First-principles data

| Compound | Space group | Case | Functional | Remark | Result | experimental value |
|---|---|---|---|---|---|---|
| trigonal In2AlN3 | P3m1, No. 156 | pressurized to 10 GPa | HSE06 | - | calculated band gap 1.6 eV | - |
| monoclinic Sr3CaSn2O8 | Pm, No. 6 | - | MACE-MPA-0 (machine-learned potential) | - | transverse speed of sound in a polycrystal 3.095 km/s; elastic Debye temperature 417.9 K | - |
| LuHTeSe | Pm | - | vdW-DF-cx | - | hole mass (harmonic mean over directions) 0.298 m_e | - |
| tetragonal MoAu6Al | P4/mmm, No. 123 | - | PBEsol | not the ground state | transverse speed of sound in a polycrystal 1.266 km/s; elastic Debye temperature 167.4 K | - |
| orthorhombic LaRhIn2 | Cmcm, No. 63 | - | PBEsol | - | density of states within about 0.2 eV of the Fermi level 0.456 states/eV per atom | - |
| Hf2Pd3Ag | P4mm | - | r2SCAN | - | formation energy -0.7 eV per atom | - |
| monoclinic BeZnTeS | Cm, No. 8 | - | B1WC | - | calculated band gap 2.6 eV | - |
| MgCd3S2Se2 | R3m | +2% biaxial strain in the (0001) plane | PBEsol | - | energy relative to the unstrained cell 6.330 meV/atom; mean in-plane stress, positive in tension 2.423 GPa | - |
| full-Heusler NbFe2Al | Fm-3m, No. 225 | +2% biaxial strain parallel to (110) | r2SCAN | - | volume 13 Å³ per atom | - |
| monoclinic K2Ag2ThS4 | C2/m, No. 12 | - | SevenNet-l3i5 (machine-learned potential) | without LO-TO splitting | highest zone-center phonon 266 cm⁻¹ | - |
| LaRu2 | Fd-3m | on the lattice of LaCo2 | HSE06 | - | calculated band gap 0.0 eV | unstrained LaRu2 (Fd-3m): band gap 0 eV (a metal, no gap) |
| monoclinic Ag2Zn2TeO6 | C2/m, No. 12 | - | PBEsol | - | bulk modulus 81 GPa | - |
| Cs2YbCl4 | I4/mmm | - | r2SCAN | - | volume 36 Å³ per atom | - |
| Au2ZnSiSe2S2 | C2 | - | PBEsol | doubtful | mean electronic relative permittivity 9.714; long-wavelength refractive index (mean over directions) 3.117 | - |
| tetragonal Cs2KRbSe2 | P-4m2, No. 115 | - | PBEsol | - | formation energy -1.1 eV per atom | - |
| LaSnO | P4/nmm | - | r2SCAN | - | formation energy -2.4 eV per atom | - |
| monoclinic Cs2MgPbSe3S | Cm, No. 8 | - | r2SCAN | doubtful | electron effective mass 1.40 electron masses | - |
| Mg3Hf2TiIr3Al3 | Imm2 | +0.75% biaxial strain in the (001) plane | PBEsol | - | volume 16 Å³ per atom | - |
| B2 PdCu | Pm-3m | at 16 GPa | HSE06 | - | calculated band gap 0.0 eV | PdCu (Pm-3m) at ambient pressure: band gap 0 eV (metallic, no gap) |
| orthorhombic NbPt2 | Immm, No. 71 | -0.8% biaxial strain parallel to (001) | PBEsol+DMFT | - | calculated band gap 0.0 eV | - |
| tetragonal VCrRu2 | P4/mmm, No. 123 | - | PBEsol+SOC | - | magnetic moment 0.6 μB per atom | - |
| NbNi3 | Pm-3n | - | PBEsol | without LO-TO splitting | highest zone-center phonon 373 cm⁻¹ | - |
| cubic HfCu3S4 | P-43m, No. 215 | fixed HfAg3S4 cell | vdW-DF2 | - | density of states within about 0.2 eV of the Fermi level 1.091 states/eV per atom | - |
| trigonal GaAl3N2P2 | P3m1, No. 156 | - | PBEsol | - | elastic constant C44 42.65 GPa; Poisson's ratio (Hill average) 0.304; Vickers hardness (empirical estimate) 7.764 GPa; longitudinal speed of sound in a polycrystal 7.475 km/s; transverse speed of sound in a polycrystal 3.965 km/s; elastic Debye temperature 531.7 K | - |
| tetragonal In2AsSb | P4/nmm, No. 129 | - | r2SCAN | - | lattice constant a 5.785 Å; lattice constant c 6.397 Å; density 6.612 g/cm³; mean distance to the nearest neighbour 2.803 Å | - |
| trigonal BaBi2O6 | P-31m, No. 162 | - | PET-OMat-S (machine-learned potential) | - | volume 18 Å³ per atom | - |
| trigonal Hf4ZrS6Se4 | P3m1, No. 156 | - | rVV10 | - | electron effective mass 0.61 electron masses | - |
| trigonal KInRuH6 | P312, No. 149 | - | PBEsol | - | electron effective mass 0.83 electron masses | - |
| monoclinic PbSnSeTe | C2/m, No. 12 | - | LDA | doubtful: it includes the strain energy of another functional's geometry | formation energy -0.4 eV per atom | - |
| tetragonal Pb3CdTe4 | P4/mmm, No. 123 | - | PBEsol | - | formation energy -0.3 eV per atom | - |
| Ga5Al3N6As2 | P3m1 | - | r2SCAN | - | bulk modulus 141 GPa | - |
| n = 2 Ruddlesden–Popper Sr3Ti2O7 | - | - | r2SCAN+D3(BJ) | - | volume 13 Å³ per atom | volume 12.92 Å³/atom (diffraction) |